First-principles data

When TiSe3 (P21/m) is calculated with rVV10, the bulk modulus B<sub>0</sub> is 34 GPa. When ordered Zr<sub>0.75</sub>Ti<sub>1.25</sub>N (Imm2) is calculated with LDA, the calculated E<sub>gap</sub> is 0.00 eV. We ran DD-r²SCANH on AlSI (C2/m) and found that its calculated minimum direct energy gap is 3.584 eV. When Al<sub>3</sub>Cu<sub>2</sub>PdZrSc<sub>2</sub> (Amm2) is calculated with r2SCAN, the lattice parameter a is 3.852 Å, the unit-cell parameter b is 11.75 Å, the cell length c is 6.753 Å, the calculated density is 5.385 g/cm3 and the average nearest-neighbor distance is 2.641 Å. We ran WC on SrAuLiSi2 (I-4m2) and found that its formation enthalpy is -0.53 eV per atom. When CdZn3Te2Se2 (Pmm2) is calculated with MN15 (remark: doubtful: it includes the strain energy of another functional's geometry), the energy of mixing ΔE<sub>mix</sub> (reference states: CdZn<sub>3</sub>Se<sub>4</sub> and CdZn<sub>3</sub>Te<sub>4</sub>, both in space group Pmm2) is 18.14 meV/atom. We ran HSE06 on ordered Si<sub>0.5</sub>Ge<sub>0.5</sub> (P4<sub>3</sub>22) (+2.4% uniaxial strain along [001]) and found that its calculated E<sub>gap</sub> is 0.95 eV. As measured, Si0.5Ge0.5 (alloy, amorphous) has an optical gap of 1.43 eV (film, hydrogenated a-Si,Ge:H, about 50 at.% Ge, magnetron sputtered, Tauc plot). When Mg2La3Sn (Cmmm) is calculated with PBEsol, the longitudinal wave speed c<sub>L</sub> in a polycrystal is 3.498 km/s, the transverse elastic wave velocity in the polycrystal is 1.853 km/s and the Θ<sub>D</sub> (elastic) is 199.6 K. We ran PBEsol on La<sub>2</sub>Mg (Cmcm) (-0.5% biaxial strain in the (001) plane) and found that its density of states within about 0.2 eV of the Fermi energy is 1.088 states/eV per atom, its E<sub>strained</sub> − E<sub>unstrained</sub> is 0.278 meV/atom and its average of the two in-plane principal stresses (tension taken as positive) is -0.323 GPa. When In2GaNSb2 (P3m1) is calculated with r2SCAN, the calculated density is 5.942 g/cm3, the average nearest-neighbor distance is 2.454 Å, the lattice parameter a is 4.161 Å, the cell length c is 20.76 Å and the mean bond length between the N site and its 4 nearest neighbours is 2.372 Å. We ran SCAN on Al2GeTe (I-42d) (+1.5% shear strain between [100] and [001]) and found that its calculated E<sub>gap</sub> is 1.25 eV. When ordered In<sub>0.5</sub>Ga<sub>0.25</sub>Al<sub>0.25</sub>P (R3m) is calculated with r²SCAN+SOC, the formation enthalpy is -0.47 eV per atom. When CuMg<sub>2</sub>Si<sub>2</sub> (P4/mbm) is calculated with r²SCAN+SOC, the formation enthalpy is -0.03 eV per atom. When MgZn5S4Te2 (P3m1) is calculated with r2SCAN, the hole effective mass m<sub>h</sub>* harmonically averaged over directions is 0.431 m_e. We ran rVV10 on Bi<sub>2</sub>In<sub>2</sub>Se<sub>5</sub> (P-3m1) (remark: without LO-TO splitting) and found that its top zone-centre optical mode is 160 cm⁻¹. We ran r²SCAN+D3(BJ) on ZnS (R-3m) and found that its average volume per atom is 20.0 Å³ per atom. Experiment gives ZnS (16-layer polytype, P63mc) a volume of 19.78 Å³/atom (diffraction).